Computed values

[PBEsol] simple cubic germanium in Pm-3m: bulk modulus = 79 GPa [lab value: Ge (diamond cubic, Fd-3m): bulk modulus 77 GPa]
[PBE+U] As2 Fe1 K3 O8 in C2/c: energy of formation = -1.94 eV per atom
[PBE] Hf2 N5 Nb3 in R-3m, at 10 GPa: density of states within about 0.2 eV of the Fermi level = 0.386 states/eV per atom
[PET-OMat-S (machine-learned potential)] ruthenia (RuO2) in P42/mnm: elastic constant C44 = 115.8 GPa, Poisson's ratio (Hill average) = 0.316